DFT results

Hf2Ti2CrC5 (R-3m), (0001) biaxial strain, ε = +2% by DFT (PBE) (remark: doubtful) -> density of states within about 0.2 eV of the Fermi level 0.309 states/eV per atom
ordered In0.5Ga0.5N (P-4m2) by r2SCAN meta-GGA -> calculated smallest direct gap 0.659 eV [experimental value: In0.5Ga0.5N (alloy, wurtzite, P63mc): band gap = 1.75 eV (film, 295 K, optical absorption)]